Calculated properties

r2SCAN meta-GGA run on SnSi4Ge2C (Cm), -1.5% biaxial strain in the (001) plane finished: a = 12.27 angstrom, b = 3.682 angstrom, cell parameter along the c axis = 6.782 angstrom, D_calc = 4.268 g/cm^3, nearest-neighbor distance averaged over all atoms = 2.179 angstrom, minimum distance from Sn to its nearest neighbors = 2.544 angstrom
r2SCAN-L run on Ti2WCu (P4/mmm), at the lattice parameters of Ti2WAl finished: density of states N(E) averaged over approximately E_F ± 0.2 eV = 1.032 states/eV per atom, mean Fermi speed = 3.126 10⁵ m/s
DFT-LDA run on TaTiCo6 (P4/mmm) finished: cell volume per atom = 11.0 Å3/atom
DFT (PBEsol) run on LaLuCu2O2Se2 (P4mm) (remark: doubtful) finished: static k value = 21.2
r2SCAN+D4 run on gamma-Mg2SiO4, +1% (110) biaxial strain finished: static k value = 7.7; vs experimental value: unstrained Mg2SiO4 (forsterite, Pnma): static permittivity 6 (at 1 MHz, substrate ceramic)
SevenNet-l3i5 (machine-learned potential) run on TaRhPt2 (P4/mmm) finished: formation energy per atom = -0.66 eV atom⁻¹
DFT (PBEsol) run on CsRb2AsF6 (R3) finished: c13 = 19.41 GPa, c33 = 25.35 GPa, c44 = 12.95 GPa, ν_H = 0.345, polycrystalline longitudinal sound velocity = 3.019 km s⁻¹, aggregate shear-wave velocity V_S = 1.469 km s⁻¹
HSE06 hybrid DFT run on CdHgZn2Se4 (P3m1) finished: computed energy gap = 1.09 eV
r2SCAN+SOC run on La6ZnCd3 (Amm2) finished: cell volume per atom = 30.8 Å3/atom
PBEsol+DMFT run on FePt2Sb (I4/mmm) finished: highest long-lived on-site d-electron moment in the paramagnetic (PM) phase = 2.518 μB, maximum equal-time d-shell moment = 2.693 μB
DFT (PBEsol) run on Cs2CaCd2Se4 (C2/m) finished: cell volume per atom = 31.0 Å3/atom
AM05 run on CsKRb2Na4Te4 (I4mm) finished: computed energy gap = 2.01 eV
DFT (PBEsol) run on Cu7Ga (Fm-3m) finished: lowest optical phonon frequency at Γ (imaginary shown as negative) = 109.5 1/cm, electron-phonon coupling strength λ = 0.180, mean free path of electrons at 300 K = 23.92 nm
HSE06 hybrid DFT run on wurtzite CdS (P6_3mc) finished: computed minimum direct band gap = 1.987 eV; vs experimental value: band gap 2.42 eV
PET-OMat-S (machine-learned potential) run on Pt10GaSn (P-1) finished: aggregate shear-wave velocity V_S = 1.203 km s⁻¹, Debye temperature Θ_D from the average sound velocity = 162.1 K
r2SCAN meta-GGA run on Ba4Nb2O9 (P63/m) finished: a = 6.089 angstrom, cell parameter along the c axis = 16.55 angstrom, D_calc = 5.494 g/cm^3, nearest-neighbor distance averaged over all atoms = 2.155 angstrom
MACE-MPA-0 (machine-learned potential) run on ScNi4Pb (Cmmm) finished: bulk modulus B = 119 GPa
HSE06 hybrid DFT run on Ba3CoO6 (C2/m) finished: cell volume per atom = 15.9 Å3/atom
r2SCAN meta-GGA run on Al3GaPSb3 (Amm2) finished: cell volume per atom = 27.0 Å3/atom
DFT (PBEsol) run on HfGeO4 (C2/m) finished: formation energy per atom = -2.55 eV atom⁻¹
HSE06 hybrid DFT run on K2CaSn2S4 (C2/m), biaxially strained by +3.6% in the (100) plane, cell otherwise fixed finished: computed minimum direct band gap = 1.632 eV
DFT (PBEsol) run on AlNbPt2 (P4/mmm) (remark: without LO-TO splitting) finished: ω_max(Γ) = 329 1/cm
r2SCAN meta-GGA run on MnIr2Al3 (P4/mmm) (remark: doubtful) finished: c44 = 135.6 GPa, ν_H = 0.233, polycrystalline longitudinal sound velocity = 5.414 km s⁻¹, aggregate shear-wave velocity V_S = 3.194 km s⁻¹, Debye temperature Θ_D from the average sound velocity = 442.1 K
HSE06 hybrid DFT run on Cd2Mg3S2Te3 (R3m), +2% (0001) biaxial strain finished: computed energy gap = 1.56 eV
MS1 run on TaRuAl (P-62m) finished: cell volume per atom = 15.4 Å3/atom
r2SCAN meta-GGA run on SrSnWO6 (P312) finished: cell volume per atom = 14.5 Å3/atom
DFT (PBEsol) run on Na2HgBr2I2 (P1) finished: cell volume per atom = 38.5 Å3/atom
HSE06 hybrid DFT run on Ge4S2SeTe (R3m) (remark: doubtful: it includes the strain energy of another functional's geometry) finished: formation energy per atom = -0.08 eV atom⁻¹
HSE06 hybrid DFT run on Be2SSe (I-42d), +0.8% uniaxial strain along [100] finished: computed energy gap = 3.68 eV
HSE06 hybrid DFT run on MnSe2 (P6_3/mmc), at the lattice parameters of VSe2 finished: magnetization M = 1.00 μ_B/atom; vs experimental value: MnSe2 (P-3m1): saturation moment per atom 1.3 μB (monolayer, film, approximate, MBE-grown on GaSe-seeded GaAs)
DFT-LDA run on Ga2Sb (P6_3/mmc), uniaxial strain ε = -1.2% along [0001] (remark: doubtful) finished: density of states N(E) averaged over approximately E_F ± 0.2 eV = 0.432 states/eV per atom
HSE06 hybrid DFT run on Co4ZrTaSi4 (Cmmm) finished: density of states N(E) averaged over approximately E_F ± 0.2 eV = 0.290 states/eV per atom